{"formula": "TiC", "sg": "P6₃/mmc, #194", "xc": "DFT (PBEsol)", "volume [Å³/atom]": 11.8, "measured": "TiC (Fm-3m): volume 10.13 Å³/atom (diffraction)"}
{"formula": "Zr3TiN4", "sg": "R-3m", "case": "-1% biaxial strain in the (0001) plane", "xc": "PET-OMat-S (machine-learned potential)", "volume [Å³/atom]": 11.4}